Computed values

Calculations on Sc2BC2 in I4/mmm, #139 with LDA yield a D(E) averaged from about 0.2 eV below to about 0.2 eV above E_F of 0.365 states/eV per atom. Calculations on L12 Ag3Mg with r²SCAN yield a D(E) averaged from about 0.2 eV below to about 0.2 eV above E_F of 0.269 states/eV per atom, a mean magnitude of the group velocity on the Fermi surface of 13.47 10⁵ m/s, a Drude plasma energy ħω_p averaged over directions of 8.958 eV and a bulk resistivity × MFP, directional mean of 8.522 10⁻¹⁶ Ω m². With PBE, we obtain for α-Ca a D(E) averaged from about 0.2 eV below to about 0.2 eV above E_F of 1.163 states/eV per atom, a mean magnitude of the group velocity on the Fermi surface of 3.970 10⁵ m/s, a Drude plasma energy ħω_p averaged over directions of 4.534 eV and a bulk resistivity × MFP, directional mean of 11.30 10⁻¹⁶ Ω m². With PBEsol, we obtain for hcp Zn in P63/mmc a D(E) averaged from about 0.2 eV below to about 0.2 eV above E_F of 0.187 states/eV per atom and a mean magnitude of the group velocity on the Fermi surface of 14.90 10⁵ m/s. Calculations on A15 Ta3Au in Pm-3n with PBEsol yield a D(E) averaged from about 0.2 eV below to about 0.2 eV above E_F of 1.392 states/eV per atom. With RPBE, we obtain for TaVCP in P-6m2, #187 a D(E) averaged from about 0.2 eV below to about 0.2 eV above E_F of 0.624 states/eV per atom and a mean magnitude of the group velocity on the Fermi surface of 3.592 10⁵ m/s. With PBE, we obtain for Ru3Al in Immm a D(E) averaged from about 0.2 eV below to about 0.2 eV above E_F of 0.931 states/eV per atom and a mean magnitude of the group velocity on the Fermi surface of 3.175 10⁵ m/s. In the lab, HfN (Fm-3m) shows a plasma energy of 8.01 eV (film, 295 K, Drude-Lorentz fit to published optical spectra). With optB86b-vdW, we obtain for rock salt HfN a D(E) averaged from about 0.2 eV below to about 0.2 eV above E_F of 0.306 states/eV per atom, a mean magnitude of the group velocity on the Fermi surface of 10.83 10⁵ m/s, a Drude plasma energy ħω_p averaged over directions of 9.200 eV and a bulk resistivity × MFP, directional mean of 6.593 10⁻¹⁶ Ω m². Calculations on alpha-Zr with PW91 yield a D(E) averaged from about 0.2 eV below to about 0.2 eV above E_F of 1.030 states/eV per atom, a Drude plasma energy ħω_p averaged over directions of 3.967 eV, a basal-plane Drude plasma energy ħω_p of 3.808 eV, an ω_p ∥ c of 4.267 eV, a bulk resistivity × MFP, directional mean of 13.45 10⁻¹⁶ Ω m² and an in-plane ρ_0 × λ (⊥ c) of 15.92 10⁻¹⁶ Ω m². With LDA, we obtain for perovskite-type Rh3LuB (in the unit cell of ScRh3B) a D(E) averaged from about 0.2 eV below to about 0.2 eV above E_F of 0.605 states/eV per atom. With r²SCAN, we obtain for In2Na in Fd-3m, #227 a D(E) averaged from about 0.2 eV below to about 0.2 eV above E_F of 0.461 states/eV per atom, a Drude plasma energy ħω_p averaged over directions of 6.265 eV and a bulk resistivity × MFP, directional mean of 12.70 10⁻¹⁶ Ω m². With PBE, we obtain for 1T-PdTe2 (pressure: 3 GPa) a D(E) averaged from about 0.2 eV below to about 0.2 eV above E_F of 0.492 states/eV per atom and a mean magnitude of the group velocity on the Fermi surface of 6.748 10⁵ m/s. With PBEsol, we obtain for TiMoN2 in R3m, #160 a D(E) averaged from about 0.2 eV below to about 0.2 eV above E_F of 0.538 states/eV per atom, a mean magnitude of the group velocity on the Fermi surface of 2.276 10⁵ m/s, an elastic tensor component C11 of 212.9 GPa, an elastic tensor component C12 of 209.8 GPa, an elastic tensor component C13 of 250.5 GPa and an elastic tensor component C33 of 403.1 GPa. With r²SCAN, we obtain for rock salt ScAs a D(E) averaged from about 0.2 eV below to about 0.2 eV above E_F of 0.108 states/eV per atom, a Drude plasma energy ħω_p averaged over directions of 2.599 eV and a bulk resistivity × MFP, directional mean of 52.41 10⁻¹⁶ Ω m². With r²SCAN, we obtain for WSi in Pm-3m, #221 (in the unit cell of RuSi) a D(E) averaged from about 0.2 eV below to about 0.2 eV above E_F of 0.930 states/eV per atom, a mean magnitude of the group velocity on the Fermi surface of 5.308 10⁵ m/s, a Drude plasma energy ħω_p averaged over directions of 9.113 eV and a bulk resistivity × MFP, directional mean of 3.979 10⁻¹⁶ Ω m². With PBEsol, we obtain for TiWCSi in Pmm2, #25 a D(E) averaged from about 0.2 eV below to about 0.2 eV above E_F of 0.797 states/eV per atom, a mean magnitude of the group velocity on the Fermi surface of 2.418 10⁵ m/s, a Voigt–Reuss–Hill shear modulus of 75.79 GPa, an aggregate Young's modulus Y (VRH) of 202.9 GPa, a Drude plasma energy ħω_p averaged over directions of 3.632 eV and a bulk resistivity × MFP, directional mean of 10.80 10⁻¹⁶ Ω m². Calculations on VTi2C3 in I4/mmm, #139 with r²SCAN yield a D(E) averaged from about 0.2 eV below to about 0.2 eV above E_F of 0.334 states/eV per atom. With WC, we obtain for Al3Nb in I4/mmm, #139 (in the unit cell of CuAl3) (remark: doubtful) a D(E) averaged from about 0.2 eV below to about 0.2 eV above E_F of 0.135 states/eV per atom. Calculations on TiNbSi in P3m1 with vdW-DF-cx yield a D(E) averaged from about 0.2 eV below to about 0.2 eV above E_F of 0.746 states/eV per atom and a mean magnitude of the group velocity on the Fermi surface of 3.766 10⁵ m/s. With LDA, we obtain for Ba2N in R-3m, #166 (+3% (0001) biaxial strain) a D(E) averaged from about 0.2 eV below to about 0.2 eV above E_F of 0.653 states/eV per atom and a mean magnitude of the group velocity on the Fermi surface of 2.739 10⁵ m/s. With PBEsol, we obtain for rock salt HfC a D(E) averaged from about 0.2 eV below to about 0.2 eV above E_F of 0.145 states/eV per atom, a Drude plasma energy ħω_p averaged over directions of 3.549 eV and a bulk resistivity × MFP, directional mean of 27.07 10⁻¹⁶ Ω m². Calculations on CoB in Pnma, #62 with WC (remark: doubtful: the average over energy may be far from the value at the Fermi level itself, and can even change the other way) yield a D(E) averaged from about 0.2 eV below to about 0.2 eV above E_F of 0.192 states/eV per atom. Calculations on In in I4/mmm, #139 (pressure: 4 GPa) with PW91 yield a D(E) averaged from about 0.2 eV below to about 0.2 eV above E_F of 0.426 states/eV per atom and a mean magnitude of the group velocity on the Fermi surface of 16.23 10⁵ m/s. Calculations on ThCr2Si2-type BaRu2As2 in I4/mmm with r²SCAN yield a D(E) averaged from about 0.2 eV below to about 0.2 eV above E_F of 0.343 states/eV per atom.